Task: estimate the GW (G0W0 from r²SCAN) result for C10H5Cl2NO2 (P-1, no. 2) (P = 3 GPa).
Answer: calculated smallest direct gap 4.670 eV

Q: What does mBEEF give for cobalt phosphosulphide (CoPS) (Pca21, no. 29)?
A: The calculated smallest direct gap is 1.992 eV.

Q: What does r²SCAN+rVV10 give for zinc metasilicate (ZnSiO3) (Pmma, no. 51)?
A: The calculated smallest direct gap is 3.227 eV.

Task: estimate the SOGGA11 result for layered perovskite distrontium titanate (+4.5% shear, axes [110] and [001]).
Answer: calculated smallest direct gap 2.074 eV

Task: estimate the rev-vdW-DF2 result for S (P21/c) (at 6 GPa).
Answer: calculated smallest direct gap 1.382 eV

Q: What does HSE12s give for CuGa2PSe2 (I-4m2, no. 119)?
A: The calculated smallest direct gap is 1.507 eV and the median energy of the optical transitions is 5.754 eV.

Task: estimate the TASK result for CH4P2Te (P21212, no. 18) (P = 0.5 GPa).
Answer: calculated smallest direct gap 1.153 eV

Q: What does LDA give for the potassium mercury sulfide KHgS (C2/m, no. 12)?
A: The calculated smallest direct gap is 1.010 eV.

Task: estimate the LDA result for InGa5P2As4 (P3m1) (remark: doubtful: the gap is so narrow that the bands may be crossed or inverted).
Answer: calculated smallest direct gap 0.076 eV

Q: What does HISS give for Mg3Be2Se4Te (R3m, no. 160)?
A: The calculated smallest direct gap is 2.421 eV.

Q: What does evGW0@r²SCAN give for C5H8Te3 (C2/c, no. 15) (P = 6 GPa)?
A: The calculated smallest direct gap is 0.984 eV.

Task: estimate the HSE result for SiSn (P-4m2, no. 115) (remark: doubtful).
Answer: calculated smallest direct gap 0.224 eV

Task: estimate the GGA-PBEsol result for LuGe3O6H3 (R3m).
Answer: calculated smallest direct gap 2.136 eV

Task: estimate the LDA result for Ca2AuO2I (R-3m, no. 166) (ε_biax = +1.5% in the (10-10) plane, all other strains zero).
Answer: calculated smallest direct gap 2.622 eV

Q: What does HSE06+D3 give for HfTiS3Se (Cm, no. 8) (+3.6% shear, axes [001] and [010])?
A: The calculated smallest direct gap is 0.887 eV, the energy relative to the unstrained cell is 5.116 meV/atom and the shear stress is 2.082 GPa.

Task: estimate the r²SCAN result for gurimite (barium orthovanadate) ([1-100] axis strained by +1%, remaining dimensions unchanged).
Answer: calculated smallest direct gap 4.293 eV
Measurements on unstrained Ba3V2O8 (R-3m) find a band gap of 3.8 eV (powder, diffuse reflectance).

Task: estimate the r²SCAN0 result for Ga4AlBAs6 (P3m1) (+2% biaxial strain in the (11-20) plane, other dimensions held).
Answer: calculated smallest direct gap 1.381 eV

Task: estimate the DD-RSH-CAM result for ScTlS2O8 (P-3m1, no. 164).
Answer: calculated smallest direct gap 8.971 eV

Task: estimate the HISS result for C7H3IN4 (P21, no. 4).
Answer: calculated smallest direct gap 3.937 eV and hole mass (harmonic mean over directions) 1.630 m_e

Q: What does sX-LDA give for Ba2ZnMoO6 (Fm-3m)?
A: The calculated smallest direct gap is 3.535 eV and the median energy of the optical transitions is 8.440 eV.

Task: estimate the LDA result for PbZn3S3Te (R3m).
Answer: calculated smallest direct gap 1.052 eV

Task: estimate the LDA result for C4H12Si (Pnma) (at 6 GPa).
Answer: calculated smallest direct gap 6.245 eV

Task: estimate the HSE result for Zn4S2SeTe (Pm, no. 6) (under biaxial strain of -2.4% in the (001) plane).
Answer: calculated smallest direct gap 1.571 eV, hole mass (harmonic mean over directions) 0.336 m_e, energy relative to the unstrained cell 9.766 meV/atom and mean in-plane stress, positive in tension -2.890 GPa

Task: estimate the sX-LDA result for the barium zinc oxide Ba2ZnO3 (P-3m1, no. 164).
Answer: calculated smallest direct gap 3.344 eV and hole mass (harmonic mean over directions) 0.879 m_e

Q: What does r²SCAN give for Pb2TiSnO6 (Pmm2) (on the lattice of Ba2TiSnO6)?
A: The calculated smallest direct gap is 2.579 eV.

Q: What does M06-SX give for BaAg2SiSe4 (I-42m, no. 121)?
A: The calculated smallest direct gap is 2.143 eV and the hole mass (harmonic mean over directions) is 0.413 m_e.

Task: estimate the TPSSh result for carbon dioxide (CO2) (Pnma, no. 62) (P = 2 GPa).
Answer: calculated smallest direct gap 8.221 eV

Task: estimate the r²SCAN+rVV10 result for Mn6Te5S (R3, no. 146) (uniaxial [11-20] strain of +0.8%).
Answer: calculated smallest direct gap 1.138 eV

Q: What does HSE give for the cesium rubidium oxide CsRbO2 (C2/c, no. 15) (same cell size and shape as CsKO2)?
A: The calculated smallest direct gap is 3.554 eV and the hole mass (harmonic mean over directions) is 3.562 m_e.

Task: estimate the HSE result for Ac2Y4O8IBr (I4/mmm) (on the lattice of Ac2La4O8IBr).
Answer: calculated smallest direct gap 3.626 eV

Task: estimate the DD-PBE0 result for Na2InAlS4 (I-4) (on the lattice of Na2InAlSe4).
Answer: calculated smallest direct gap 3.899 eV

Q: What does evGW0@r²SCAN give for CdHgZn4Se6 (P3m1)?
A: The calculated smallest direct gap is 1.228 eV.